{"formula": "KTl2CeCl6", "sg": "P21/c", "xc": "r2SCAN+U", "calculated band gap [eV]": 2.17}
{"formula": "Hf3TiSn2C2", "sg": "P3m1", "xc": "HSE06", "calculated band gap [eV]": 0.00}
{"formula": "rhombohedral KLuS₂", "sg": "R3̄m", "xc": "HSE06", "calculated band gap [eV]": 3.32, "experiment": "optical gap = 4.03 eV (at room temperature, by photoluminescence excitation, on Eu-doped single-crystalline platelets)"}
{"formula": "cubic Ru₂ZnSi", "sg": "Fm3̄m", "xc": "HSE06", "calculated band gap [eV]": 0.00}
{"formula": "orthorhombic Y₃Pd₃Cu₂", "sg": "Cmcm", "xc": "r²SCAN", "calculated band gap [eV]": 0.00}
{"formula": "monoclinic Ba₂PbOs₃O₁₂", "sg": "Cm", "xc": "HSE06", "calculated band gap [eV]": 0.58}
{"formula": "rutile-type VF₂", "xc": "GW (G₀W₀@r2SCAN)", "calculated band gap [eV]": 4.57}
{"formula": "trigonal SrCaAu₂Bi₂", "sg": "P3̄m1", "xc": "r2SCAN+rVV10", "calculated band gap [eV]": 0.00}
{"formula": "monoclinic KCu₂ICl₂", "sg": "P2₁/m", "xc": "HSE06", "calculated band gap [eV]": 3.53}
{"formula": "tetragonal K₂TlVTe₄", "sg": "I4̄2m", "xc": "HSE06", "calculated band gap [eV]": 1.51}
{"formula": "tetragonal GdCo₉Si₄", "sg": "I4/mcm", "xc": "r²SCAN", "calculated band gap [eV]": 0.00, "experiment": "band gap = 0 eV (metallic, no gap)"}
{"formula": "triclinic RbCuScBr₆", "sg": "P1", "xc": "HSE06", "calculated band gap [eV]": 2.02}
{"formula": "cubic LiCrO₂", "sg": "Fd3̄m", "xc": "HSE06", "calculated band gap [eV]": 4.96}
{"formula": "orthorhombic AgBiOSe", "sg": "Pca2₁", "xc": "HSE06", "calculated band gap [eV]": 1.42, "experiment": "AgBiOSe (P4/nmm): band gap = 0.96 eV (powder, optical characterization)"}
{"formula": "orthorhombic Sr₂LaGaO₅", "sg": "Fmmm", "xc": "HSE06", "calculated band gap [eV]": 4.99}
{"formula": "orthorhombic RbGdZnS₃", "sg": "Cmcm", "xc": "HSE06", "calculated band gap [eV]": 3.61}